Computed values

According to HISS, tetragonal potassium gold selenide (KAuSe₂) (P4/mbm) ((100) biaxial strain, ε = -3%) has a calculated min. direct gap of 2.409 eV, an E_strained − E_unstrained of 11.41 meV per atom and an average in-plane stress (tensile positive) of -2.220 GPa. According to r²SCAN, tetragonal strontium disulfide (I4/mcm) (at 4.5 GPa) has a calculated min. direct gap of 2.374 eV. At the DD-RSH-CAM level, KSnGaF6 (P312) shows a calculated min. direct gap of 7.469 eV. According to DD-r²SCANH, cubic ordered Ga₀.₇₅Al₀.₂₅N (P4̄3m) ((001) biaxial strain, ε = +1.6%) has a calculated min. direct gap of 3.873 eV. As measured, Ga0.75Al0.25N (alloy, P63mc) has a band gap of 3.95 eV (film, 106 nm, 300 K, spectroscopic ellipsometry). According to HSE, tetragonal ZnGa₂SiAs₄ (I4̄2m) ((100) biaxial strain, ε = +1%) has a calculated min. direct gap of 1.512 eV, an E_strained − E_unstrained of 1.721 meV per atom and an average in-plane stress (tensile positive) of 1.220 GPa. At the r²SCAN+rVV10 level, trigonal hafnium tin sulfide (HfSn₂S₆) (P3̄1m) shows a calculated min. direct gap of 1.190 eV. According to HSE, monoclinic strontium indium iodide (SrIn₂I₄) (C2/m) (-2.4% biaxial (010) strain at constant perpendicular cell length) has a calculated min. direct gap of 2.932 eV. At the DD-RSH-CAM level, monoclinic ordered AlSb₀.₆As₀.₄ (Cm) shows a calculated min. direct gap of 1.993 eV. At the HSE level, orthorhombic indium orthotantalate (Cmmm) (+1% uniaxial strain parallel to [100]) shows a calculated min. direct gap of 4.015 eV. According to HSE, trigonal RbPtO₆Cl (P312) (+0.5% uniaxial strain parallel to [0001]) has a calculated min. direct gap of 3.425 eV. According to DSH, SrCaAsBr (R3m) has a calculated min. direct gap of 2.500 eV. At the HSE06@PBE level, half-Heusler lithium zinc nitride (uniaxial strain ∥ [111]: +1%, transverse dimensions constant) shows a calculated min. direct gap of 1.855 eV. Experiment gives unstrained LiZnN (F-43m) a band gap of 1.98 eV (photoacoustic spectroscopy). At the DD-PBE0+SOC level, triclinic SbP₃O₄F₄ (P1) shows a calculated min. direct gap of 5.670 eV. According to DD-r²SCANH, monoclinic ordered Sc₀.₅Ga₀.₅N (Cm) (+2% uniaxial strain parallel to [010]) has a calculated min. direct gap of 3.228 eV. According to GW (G0W0 from r²SCAN), monoclinic scandium indium aluminum nitride (ScInAl₂N₄) (C2/m) has a calculated min. direct gap of 3.469 eV. According to DFT-LDA, tetragonal copper indium gallium sulfide (Cu₂InGaS₄) (I4̄) (applied [001]–[110] shear of +1.8%) has a calculated min. direct gap of 0.337 eV. According to ωB97X, tetragonal silver aluminium diselenide (P4̄m2) has a calculated min. direct gap of 6.290 eV. In the lab, AgAlSe2 (I-42d) shows a band gap of 2.55 eV. According to HSEsol, Sr3Al2As4 (C2/c) (at 0.5 GPa) has a calculated min. direct gap of 1.734 eV. At the HSE06+D3(BJ) level, BiIn2LaTe6 (Cm) shows a calculated min. direct gap of 1.165 eV. According to GGA-PBEsol, trigonal ordered In₀.₅Al₀.₅N (P3m1) has a calculated min. direct gap of 0.928 eV. Experiment gives In0.5Al0.5N (alloy, wurtzite, P63mc) an optical gap of 2.56 eV (film, sputtered on sapphire, degenerate n-type 10^20-10^21 cm-3, Burstein-Moss shifted). At the SCAN+rVV10 level, K2BaTa2O7 (I4/mmm) shows a calculated min. direct gap of 2.825 eV. According to HSE, delafossite silver gallate (R3̄m) (-3% uniaxial strain parallel to [11̄00]) has a calculated min. direct gap of 3.415 eV. Experiment gives unstrained AgGaO2 (β, Pna21) a band gap of 2.1 eV. According to GGA-PBEsol, CuBC4N4 (P-43m) has a calculated min. direct gap of 3.445 eV. According to PBE0, rhombohedral In₃Al₂P₃As₂ (R3m) has a calculated min. direct gap of 2.108 eV. At the GLLB-SC level, pyrite-type GeN₂ shows a calculated min. direct gap of 4.006 eV. According to r²SCAN0, orthorhombic Cd₃SSeTe (Imm2) has a calculated min. direct gap of 2.291 eV. According to HSE12s, tetragonal aluminum tin sulfide (Al₂SnS) (I4̄2d) has a calculated min. direct gap of 1.839 eV. At the AM05 level, trigonal carborundum (P3m1) (-1.5% uniaxial strain parallel to [112̄0]) shows a calculated min. direct gap of 2.665 eV. In experiments on unstrained SiC (cubic, F-43m), the smallest direct gap is 6.0 eV (300 K). According to B3PW91, trigonal gallium aluminum nitride (GaAl₂N₃) (P3̄m1) (at 12 GPa) has a calculated min. direct gap of 6.259 eV. Experimentally, GaAl2N3 (alloy, P63mc) has a band gap of 4.87 eV (film, optical transmittance and reflectance). According to HISS, ferroelectric LiNbO3 (R3c) (+2.4% shear strain between [0001] and [1-100]) has a calculated min. direct gap of 5.793 eV. Experiment gives unstrained LiNbO3 (R3c) a smallest direct gap of 3.8 eV (single crystal, optical absorption). According to HSE, monoclinic Li₂HgSiS₃Se (Cm) has a calculated min. direct gap of 2.869 eV. At the GGA-PBEsol level, rhombohedral bismuth sesquioxide (R3̄c) shows a calculated min. direct gap of 2.495 eV. When Bi2O3 (β, tetragonal, P-421c) is measured, the band gap is 2.58 eV.